- monoclinic W₂GeSn₃ (Cm, monoclinic): PBEsol volume 18.1 Å³/atom
- monoclinic CuNpTe₂ (P2₁/c, monoclinic): PET-OMat-S (machine-learned potential) (remark: doubtful: it relaxed to a cell whose proportions differ from the given one's by over 8%) volume 26.4 Å³/atom
- tetragonal AlNi₁₂Si₃ (P4/mmm, tetragonal), uniaxial [001] strain of +1.5%: r2SCAN volume 10.6 Å³/atom
- orthorhombic CTe₂ (carbon ditelluride) (Ibam, orthorhombic): optPBE-vdW volume 36.9 Å³/atom
- monoclinic TiAg₄GeS₆ (Cm, monoclinic), pressurized to 8 GPa: PET-OMAD-S (machine-learned potential) volume 17.4 Å³/atom
- tetragonal Pd₄Pt₂ZrHf (P4/mmm, tetragonal): rev-vdW-DF2 volume 16.0 Å³/atom
- tetragonal In₃Sc₄N₇ (I4/mmm, tetragonal), pressurized to 3 GPa: r2SCAN volume 11.8 Å³/atom
- NpMn2Ge2 (I4/mmm): PBEsol (remark: not the ground state) volume 15.9 Å³/atom
- tetragonal Mg₂SrBaSi₂ (P4mm, tetragonal), uniaxial [100] strain of -3.6%: LDA volume 25.2 Å³/atom
- monoclinic TiMgS₃ (C2/c, monoclinic): MACE-MPA-0 (machine-learned potential) volume 22.0 Å³/atom
- C8H32N4O16P4 (I-4), at 1 GPa: r2SCAN+D3(BJ) volume 8.2 Å³/atom
- monoclinic Al₂PdSr (P2₁/m, monoclinic): HSE06 volume 22.5 Å³/atom
- monoclinic CdLiKS₂ (C2/m, monoclinic): r2SCAN+rVV10 volume 24.4 Å³/atom
- trigonal SnSiO₄ (P312, trigonal), -3% biaxial strain parallel to (0001): r2SCAN volume 18.5 Å³/atom
- orthorhombic SnZn₂PbSe₄ (Pmmm, orthorhombic): PBEsol volume 23.1 Å³/atom
- NaCd2InS4 (Amm2): r2SCAN volume 26.1 Å³/atom
- rhombohedral HgS (mercuric sulfide) (R3m, rhombohedral): r2SCAN volume 26.2 Å³/atom; vs measured: HgS (F-43m): volume 25.05 Å³/atom (diffraction)
- cubic TaPdF₆ (Fm3̄m, cubic): r2SCAN volume 19.7 Å³/atom
- trigonal AlIn₂P₂As (P3m1, trigonal), +1.6% biaxial strain parallel to (0001): PBEsol volume 25.1 Å³/atom
- trigonal MgP₂O₆ (magnesium metaphosphate) (P3̄1m, trigonal): vdW-DF2 volume 9.2 Å³/atom
- AlIn3Ga4As6Sb2 (Pm): PET-OMAD-S (machine-learned potential) volume 26.2 Å³/atom
- orthorhombic Al₂MoTi₃ (Cmmm, orthorhombic), -3% biaxial strain parallel to (100): r2SCAN volume 15.3 Å³/atom
- tetragonal RuNb₈ (I4/mmm, tetragonal): r2SCAN volume 17.4 Å³/atom
- kyanite (Al₂SiO₅), -3.6% biaxial strain parallel to (100): PET-OMat-S+D3(BJ) (machine-learned potential) volume 8.8 Å³/atom; vs measured: unstrained Al2SiO5 (P-1): volume 9.17 Å³/atom (diffraction)
- stannite CZGS (I4̄2m, tetragonal), uniaxial [001] strain of +2%: r2SCAN volume 18.6 Å³/atom
- Ti2ZrSe5Te (P3m1), -1.5% biaxial strain in the (0001) plane: r2SCAN+rVV10 volume 23.7 Å³/atom
- rhombohedral In₄AuNi₂ (R3̄m, rhombohedral): HSE06 volume 19.8 Å³/atom
- orthorhombic CO₂ (carbon dioxide) (Pnma, orthorhombic), pressurized to 0.5 GPa: HSE06+D3 volume 14.4 Å³/atom; vs measured: CO2 (Pa-3) at ambient pressure: volume 14.82 Å³/atom (150 K, diffraction)
- orthorhombic VMo₃S₈ (Imm2, orthorhombic): r2SCAN+rVV10 volume 17.8 Å³/atom
- tetragonal AlZnAgPd (P4/nmm, tetragonal): PBEsol volume 14.7 Å³/atom
- trigonal Mn₃Fe₇ (P3m1, trigonal): PBEsol volume 9.9 Å³/atom
- Ni2CuSn4 (R-3m), +1% biaxial strain in the (0001) plane: PET-OMAD-S (machine-learned potential) volume 18.6 Å³/atom